crystal & space group & experimental value & method & remark & result \\
\hline
GaAlO$_{3}$ & R3c & GaAlO3 (alloy, R-3c): band gap = 6.45 eV (film, XPS energy-loss onset) & HSE06 & - & calculated least direct gap 5.97 eV \\
LaICl$_{2}$ & P2$_{1}$/m & - & r2SCAN+rVV10 & without LO-TO splitting & top optical phonon 239 cm-1 \\